Simulation summary

Task: estimate the PBEsol result for Ca2CuZn4Ge3 (C222).
Answer: length of lattice vector a 5.750 Å, b lattice parameter 5.757 Å and c 10.78 Å

Q: What does r²SCAN give for Ni(Cu) in ScCuSe2 (P3m1) (sublattice concentration 1/9)?
A: The length of lattice vector a is 3.909 Å, the c is 6.274 Å, the average of the 4 shortest interatomic distances from the doping site is 2.362 Å and the relative change in mean atomic volume is -0.740 %.

Q: What does HSE06 give for Ca3HfZr2N6 (C2/m)?
A: The length of lattice vector a is 14.67 Å, the b lattice parameter is 3.293 Å, the c is 6.758 Å, the calculated density is 5.963 g cm⁻³, the mean NN distance is 2.301 Å and the conventional-cell β is 105.4 °.

Task: estimate the HSE06 result for La2C2N4O (C2/c).
Answer: length of lattice vector a 13.50 Å, b lattice parameter 6.250 Å and c 6.120 Å
Experiment gives La2C2N4O (C2/c) a = 13.53, b = 6.25, c = 6.102 Å (single crystal, single-crystal X-ray diffraction, on the paper's own axes).

Q: What does r²SCAN give for O substituting for N (site 1 of 3) in Nb3WCN3 (P3m1) (1 in 12)?
A: The length of lattice vector a is 2.942 Å, the c is 11.51 Å, the average of the 6 shortest interatomic distances from the doping site is 2.255 Å and the relative change in mean atomic volume is 0.074 %.

Q: What does r²SCAN give for C substituting for N in Ti4ZnInN2 (P-6m2) (1 in 8)?
A: The length of lattice vector a is 3.053 Å, the c is 13.62 Å, the average of the 6 shortest interatomic distances from the doping site is 2.096 Å and the relative change in mean atomic volume is 0.640 %.

Q: What does r²SCAN give for ZrPd7As2 (I4/mmm)?
A: The length of lattice vector a is 4.074 Å and the c is 19.88 Å.

Q: What does r²SCAN give for Ti8Ta2C5 (P-1)?
A: The length of lattice vector a is 3.077 Å, the b lattice parameter is 5.961 Å and the c is 11.16 Å.